OFR2 predicts that Sn2PtSe3S3 (P1) has a m_e* of 0.48 m_e. DFT (r2SCAN) gives AuHg2GaS4 (I-42m, tetragonal) a D_calc of 7.024 g/cm^3, an average nearest-neighbor distance of 2.392 Å, a cell parameter a of 5.766 Å, a c lattice constant of 11.32 Å and a mean Au-site bond distance (CN = 4) of 2.520 Å. rVV10 gives HfN (P6_3/mmc, hexagonal) an E_f of -1.75 eV atom⁻¹. In experiments on HfN (cubic, Fm-3m), the formation enthalpy is -88.24 kcal/mol. MACE-MPA-0 (machine-learned potential) predicts that Y3Au2Ga (P4/mmm) (-0.75% uniaxial strain along [100]) (remark: without LO-TO splitting) has a highest Γ-point phonon frequency of 145 cm^-1. r2SCAN+rVV10 gives SnVAsO6 (P312) (remark: not the ground state) a mean density of states in a window of roughly ±0.2 eV centred on E_F of 0.202 states/eV per atom, a spin polarization around the Fermi energy of 94.91 % and a largest local spin magnetic moment μ_spin of 1.536 Bohr magnetons. r2SCAN+D4 gives ZnMg3S3Se (R3m, rhombohedral) a cell volume per atom of 22.5 Å^3/atom. PBEsol+DMFT gives TaFeCoSi (F-43m, cubic) a maximum long-time d-shell magnetic moment in the paramagnetic phase of 0.714 Bohr magnetons, a maximum equal-time d-shell moment of 1.768 Bohr magnetons and a mass enhancement m*/m of 2.194. DFT (r2SCAN) gives Sc2Mn2NiRh3 (Fmmm, orthorhombic) a D_calc of 7.884 g/cm^3, an average nearest-neighbor distance of 2.676 Å, a cell parameter a of 6.393 Å, a unit cell dimension b of 8.583 Å, a c lattice constant of 8.708 Å and a mean Rh–neighbor distance (8 nearest neighbors) of 2.688 Å. HSE03+SOC predicts that Li2AgAsS4 (I-42m, tetragonal) (ε_biax = +1.5% in the (100) plane) has a calculated lowest direct band-gap energy E_dir of 2.670 eV. r2SCAN+D3(BJ) gives Ba2SeH2 (I4/mmm, tetragonal) (remark: without LO-TO splitting) a highest Γ-point phonon frequency of 872 cm^-1. PBEsol+D3 gives sphalerite-type CdTe (under uniaxial strain of +0.8% in the [110] direction) a cell volume per atom of 33.7 Å^3/atom. Experimentally, unstrained CdTe (F-43m) has a volume of 34.01 Å³/atom (diffraction). PET-OMat-S (machine-learned potential) gives In4NAs3 (R3m, rhombohedral) (ε_biax = -2.4% in the (0001) plane) a lowest ω_opt(Γ) (< 0 if imaginary) of 31.73 cm^-1. DFT (PBEsol) predicts that Cs2Li4AsSb (Pmm2) (remark: doubtful) has an orientationally averaged effective hole mass (harmonic average) of 0.364 m_e. DFT (r2SCAN) predicts that Ni3PdSi8 (Pm-3m, cubic) has a compression modulus of 152 GPa. vdW-DF-cx predicts that MgY4Se7 (Cm, monoclinic) has a m_e* of 0.53 m_e. DFT (r2SCAN) predicts that KSrMg4 (F-43m) has a compression modulus of 23 GPa. PET-OMAD-S (machine-learned potential) predicts that Ti2W2CN3 (Pmm2, orthorhombic) has an E_f of -0.75 eV atom⁻¹. DFT (r2SCAN) predicts that WCu4 (I4/m, tetragonal) has a mean density of states in a window of roughly ±0.2 eV centred on E_F of 0.641 states/eV per atom, a direction-averaged Drude plasma frequency of 3.279 eV, a bare in-plane plasma frequency ω_p,ab of 3.253 eV, a ħω_p,c of 3.329 eV, an orientationally averaged ρλ figure of merit of 14.09 10⁻¹⁶ Ω m² and a basal-plane resistivity scaling figure of merit (ρ_0λ) of 14.34 10⁻¹⁶ Ω m². PET-OMAD-S (machine-learned potential) gives rock-salt VC (Fm-3m, cubic) a Voigt–Reuss–Hill shear modulus of 177.5 GPa, a VRH-averaged elastic modulus E of 440.5 GPa, an elastic stiffness c11 of 587.2 GPa, an elastic stiffness c12 of 131.7 GPa, an elastic stiffness c44 of 150.1 GPa and a highest Γ-point phonon frequency of the simulation cell of 641.8 cm^-1. In the lab, it shows a shear modulus of 157 GPa (298 K) and a Young's modulus of 422 GPa. HISS gives Ti3InN (Pm-3m, cubic) a lowest ω_opt(Γ) (< 0 if imaginary) of 32.38 cm^-1. r2SCAN+D3(BJ) gives PtSnTe3S (P3m1) (+1% uniaxial strain along [11-20]) (remark: without LO-TO splitting) a highest Γ-point phonon frequency of 248 cm^-1. DFT (r2SCAN) predicts that Sr2PbSnO6 (P2_1/c, monoclinic) (at 8 GPa) has a lowest ω_opt(Γ) (< 0 if imaginary) of 87.53 cm^-1. PET-MAD-S 1.6 (machine-learned potential) predicts that Hf2ZrGa3Al6 (Fmmm, orthorhombic) has a lowest ω_opt(Γ) (< 0 if imaginary) of 69.39 cm^-1. DFT (LDA) gives NiGa2S4 (I-4) a mean density of states in a window of roughly ±0.2 eV centred on E_F of 0.582 states/eV per atom, a spin polarization around the Fermi energy of -83.71 % and a largest local spin magnetic moment μ_spin of 1.111 Bohr magnetons. r2SCAN+D3(BJ) predicts that CdI2-type HfSe2 ([1-100]–[0001] shear strain: +4.5%) has a strain energy E_s of 1.505 meV per atom and a shear stress of 0.395 GPa. hybrid DFT (HSE06) predicts that Fe2CoGe (P4/mmm, tetragonal) (at the lattice parameters of Fe2SiGe) (remark: doubtful; without LO-TO splitting) has a highest Γ-point phonon frequency of 392 cm^-1. DFT (PBEsol) predicts that LaLuCu2O2Se2 (P4mm) has a calculated band gap of 1.06 eV. hybrid DFT (HSE06) gives TiPdNiSn (F-43m, cubic) a mean density of states in a window of roughly ±0.2 eV centred on E_F of 0.409 states/eV per atom, an average Fermi velocity of 4.814 10⁵ m/s, a Voigt–Reuss–Hill shear modulus of 31.03 GPa, a VRH-averaged elastic modulus E of 87.69 GPa, an elastic stiffness c11 of 176.9 GPa and an elastic stiffness c12 of 162.9 GPa. HSE06+D3 gives AsSeCl (P3m1) (+1.5% biaxial strain in the (0001) plane) a cell volume per atom of 24.8 Å^3/atom. DFT (r2SCAN) gives MgTiIrAl (F-43m) a mean high-frequency relative permittivity of 18.96, a directionally averaged long-wavelength refractive index of 4.354 and a n_e − n_o of 0.000. r2SCAN+D3(BJ)-ATM gives GaAlNAs (P3m1, trigonal) (at 6 GPa) a ρ_0λ along c of 90.71 10⁻¹⁶ Ω m². DFT (PBEsol) gives Ni3In (Pm-3m, cubic) (under uniaxial strain of +1% in the [110] direction) (remark: without LO-TO splitting) a highest Γ-point phonon frequency of 257 cm^-1.